First-principles data

According to hybrid DFT (HSE06), AlScIn<sub>2</sub>O<sub>6</sub> (#12) has a calculated band gap E<sub>g</sub> of 3.24 eV.
At the r2SCAN+D3(BJ) level, InB7P6As2 (P3m1) (-1.6% biaxial strain in the (0001) plane) shows an average volume per atom of 13.1 Å³ per atom.
According to SevenNet-0 (machine-learned potential), PtCo<sub>2</sub>FeN (#123) (under biaxial strain of +1% in the (001) plane) has an average volume per atom of 10.8 Å³ per atom.
At the DFT (PBEsol) level, BiCo<sub>3</sub>O<sub>8</sub> (#166) (P = 20 GPa) shows an optical reflectivity at a wavelength of 589 nm of 38.24 %, a refractive index at a wavelength of 589 nm of 3.670, an extinction coefficient κ (λ = 589 nm) of 1.401, a refractive index at a wavelength of 193 nm of 1.276 and an extinction coefficient κ (λ = 193 nm) of 1.262.
According to DFT (PBEsol), SnTa<sub>2</sub>O<sub>6</sub> (#12) (under biaxial strain of -0.8% in the (001) plane) has an average volume per atom of 14.3 Å³ per atom. When unstrained SnTa2O6 (Cc) is measured, the volume is 12.85 Å³/atom (diffraction).
At the HSE03 level, H<sub>6</sub>VO<sub>3</sub>F<sub>3</sub> (#160) shows a magnetic moment per atom of 0.15 μ_B/atom.
According to PBEsol+DMFT, VHf2SSe5 (Cm) has a largest lasting magnetic moment of any d shell in the paramagnetic regime of 1.156 μB, a largest unscreened (instantaneous) d-shell local moment of 2.029 μB and a quasiparticle mass enhancement of 1.888.
According to DFT (r2SCAN), PbBaBr (#166) (remark: doubtful: it includes the strain energy of another functional's geometry) has a formation energy from the elements of -1.60 eV/atom.
At the PBEsol+D3(BJ) level, ZnGaAlS4 (I-4) (-1.2% biaxial strain in the (001) plane) shows an electron effective mass of 0.25 mₑ.
At the LMBJ level, MnMgSe<sub>2</sub> (#115) shows a magnetic moment per atom of 1.25 μ_B/atom.
According to DD-RSH-CAM, silver aluminum sulfide (AgAlS<sub>2</sub>) (#156) has a calculated minimum direct band gap of 3.074 eV. Experimentally, AgAlS2 (chalcopyrite, I-42d) has a band gap of 3.13 eV.
At the DFT (r2SCAN) level, AlCd<sub>2</sub>AgS<sub>4</sub> (#40) shows an electron effective mass of 0.21 mₑ.
At the r2SCAN+SOC level, BiCu<sub>2</sub>Mg<sub>2</sub>Sb (#115) shows an average volume per atom of 20.6 Å³ per atom.
At the hybrid DFT (HSE06) level, In<sub>5</sub>P<sub>2</sub>As<sub>3</sub> (#119) (under biaxial strain of +0.8% in the (110) plane) shows a lattice strain perpendicular to the (110) planes of -0.955 %.
At the DFT (r2SCAN) level, SrP<sub>2</sub>PtO<sub>6</sub> (#166) (remark: doubtful: two programs disagree under PBEsol) shows a median ħω of optical transitions of 6.806 eV.
According to r2SCAN-L, PbCsCO<sub>3</sub>F (#187) has an average volume per atom of 18.1 Å³ per atom. In experiments on PbCsCO3F (P-6m2), the volume is 18.35 Å³/atom (293 K, diffraction).